orthorhombic CuNi₁₄Mg (Amm2)
functional: DFT (r2SCAN)
net magnetic moment μ: 0.56 μB per atom

tetragonal Zn₄CuRh₅ (P4/mmm)
functional: DFT (r2SCAN)
net magnetic moment μ: 0.10 μB per atom

HfNi12Zn3 (P4/mmm)
functional: DFT (r2SCAN)
net magnetic moment μ: 0.28 μB per atom

orthorhombic MnLa₂N₃ (Immm)
functional: DFT (r2SCAN)
net magnetic moment μ: 0.00 μB per atom

CuMg3O4 (Pm-3m)
functional: DFT (r2SCAN)
net magnetic moment μ: 0.00 μB per atom

Y2Mn3Al9 (Cmcm)
functional: DFT (r2SCAN)
net magnetic moment μ: 0.55 μB per atom

monoclinic Au₂PdSc₈ (C2/m)
functional: DFT (r2SCAN)
net magnetic moment μ: 0.00 μB per atom

tetragonal FeVTa₆ (I4/mmm)
functional: DFT (r2SCAN)
net magnetic moment μ: 0.16 μB per atom

tetragonal Co₂LaSiP (I4mm)
functional: DFT (r2SCAN)
net magnetic moment μ: 0.31 μB per atom

trigonal VTaI₆ (P3̄1m)
functional: r2SCAN+U+rVV10
net magnetic moment μ: 0.25 μB per atom

monoclinic RuHgCl₆ (C2/m)
functional: r2SCAN+rVV10
net magnetic moment μ: 0.00 μB per atom

Fe3Sn (I4/mmm)
functional: DFT (r2SCAN)
net magnetic moment μ: 1.97 μB per atom
measured: Fe3Sn (P63/mmc): net moment = 1.7 μB/atom (at 2 K, by SQUID magnetometry, on a single crystal)

orthorhombic NiCo₃ (Pmmn)
functional: DFT (r2SCAN)
net magnetic moment μ: 1.50 μB per atom

CeCuF5 (C2/c)
functional: DFT (r2SCAN)
net magnetic moment μ: 0.21 μB per atom

tetragonal Ru₅CrTa₂B₂ (P4/mbm)
functional: DFT (r2SCAN)
net magnetic moment μ: 0.17 μB per atom

tetragonal MnSr₂BaO₅ (I4/mcm)
functional: r2SCAN+U
net magnetic moment μ: 0.00 μB per atom